Simulation summary

CuC4N2H4Cl2 (C2/m), at 6 GPa by PBEsol+D3(BJ) → maximum site-projected spin moment 0.517 Bohr magnetons
TiMoSe2Te2 (P2/m), in the unit cell of HfTiSe2Te2 by DFT-HSE06 → maximum site-projected spin moment 2.134 Bohr magnetons
Sr2Ag2CoO2S2 (I4/mmm) by DFT-HSE06 → maximum site-projected spin moment 2.641 Bohr magnetons
CuCrO2 (Cmcm), at 3 GPa by TASK → maximum site-projected spin moment 2.988 Bohr magnetons; vs experimental value: CuCrO2 (R-3m) at ambient pressure: ordered moment 2.8 μB (single crystal, for Cr, 5 K, neutron diffraction)